- RuCoSi4 in No. 166: GGA-PBEsol formation energy per atom -0.45 eV per atom
- ScGe2GaTe5 in No. 156, -1% (0001) biaxial strain: rVV10 DOS near EF (about ±0.2 eV) 0.401 states/eV per atom, total energy per atom referenced to zero strain 1.047 meV atom⁻¹, average in-plane stress (σxx + σyy)/2 (tensile > 0) -0.573 GPa
- NbW3Se8 in Imm2, +1% biaxial strain in the (010) plane: DFT-LDA (remark: doubtful) DOS near EF (about ±0.4 eV) 0.260 states/eV per atom
- Ga7P2As5 in R3m, on the lattice of In7P2As5: DFT-LDA calculated band gap Eg 0.00 eV
- PbZrO3 in P4mm, -1% biaxial strain in the (001) plane: PET-MAD-S 1.6 (machine-learned potential) (remark: without LO-TO splitting) highest phonon wavenumber at q = 0 (without LO–TO splitting) 560 1/cm
- LiMnHf2F11 in No. 8: PBE+U formation energy per atom -3.84 eV per atom
- TaWC2 in No. 123, (001)-plane biaxial strain: +2.4%, cell clamped out of plane: r2SCAN meta-GGA DOS near EF (about ±0.2 eV) 0.406 states/eV per atom, mean carrier speed at the Fermi energy 8.349 10⁵ m/s, average in-plane stress (σxx + σyy)/2 (tensile > 0) 19.57 GPa
- ordered Sn0.25Ge0.5Si0.25O2 in No. 44: SCAN harmonic mean of the directional hole effective masses 1.345 mₑ
- ZrNb2N3 in P-3m1: GGA-PBEsol cell volume per atom 10.8 Å³/atom
- LiPbTiH6 in No. 131: vdW-DF-cx (remark: doubtful: it includes the strain energy of another functional's geometry) configurational energy (F-43m ordering taken as zero) 32.83 meV atom⁻¹
- Sr2TiPbO6 in P4/mmm, at 3 GPa: GGA-PBE lattice parameter along the a axis 4.099 Å, cell length c 8.148 Å, ρ 6.382 g cm⁻³, mean distance to the closest neighbouring atom 2.152 Å, smallest first-neighbour distance of lead 2.050 Å, largest Pb–ligand distance in the first coordination shell 2.177 Å
- scheelite-type NaO4I in I41/a, -3% biaxial strain in the (001) plane: GGA-PBE lowest Γ-point phonon frequency excluding acoustic modes (imaginary reported as negative) 77.14 1/cm, orientationally averaged electronic relative permittivity εr,∞ 3.186, long-wavelength refractive index n∞ averaged over polarisation directions 1.785; vs experimental value: unstrained NaO4I (H0_4, tetragonal, I41/a): refractive index = 1.743 (at 589 nm, along c)
- MnFeAs in No. 129: GGA-PBEsol DOS near EF (about ±0.4 eV) 0.772 states/eV per atom, maximum spin magnetic moment on a single atom 2.962 μB; vs experimental value: ordered moment = 3.6 μB (for Mn, neutron diffraction)
- RuNiCu2 in No. 8: PET-OMat-S (machine-learned potential) cell volume per atom 12.2 Å³/atom
- ordered Hf0.75Zr0.25O2 in No. 1, ordering with P1 symmetry, 41% of pairs unlike: MACE-MPA-0 (machine-learned potential) formation energy per atom -3.68 eV per atom
- Ti2V2Si3Ge in Pm, -2% uniaxial strain along [010]: r2SCAN meta-GGA largest Si–ligand distance in the first coordination shell 2.829 Å, average lateral strain 0.703 %
- AuInS2 in No. 156: GGA-PBEsol DOS near EF (about ±0.2 eV) 0.190 states/eV per atom
- hexagonal close-packed zirconium: GGA-PBE (remark: doubtful) cell volume per atom 23.4 Å³/atom; vs experimental value: volume = 23.28 Å³/atom (diffraction)
- TiNiGe in No. 62, (010)-plane biaxial strain: +2.4%, cell clamped out of plane: BLYP total energy per atom referenced to zero strain 16.24 meV atom⁻¹, average in-plane stress (σxx + σyy)/2 (tensile > 0) 6.902 GPa
- tetragonal palladium difluoride: GGA-PBEsol ρ 5.913 g cm⁻³, mean distance to the closest neighbouring atom 2.098 Å, lattice parameter along the a axis 4.842 Å, cell length c 3.460 Å, average distance from the Pd site to its 6 nearest neighbors 2.152 Å; vs experimental value: density = 5.76 g/cm³ (tetragonal, 298 K), a = 4.93, c = 3.38 Å (rutile)
- VMoN2 in No. 123: GGA-PBE net spin moment 0.09 μB per atom
- ordered Ga0.5Al0.125In0.375As in No. 160: GGA-PBE formation energy per atom -0.30 eV per atom
- CrNbS4 in No. 65, -2.25% (001) biaxial strain: DFT-LDA net spin moment 0.38 μB per atom
- W4GaSe8 in No. 216: GGA-PBE (remark: doubtful: it includes the strain energy of another functional's geometry) formation energy per atom -0.41 eV per atom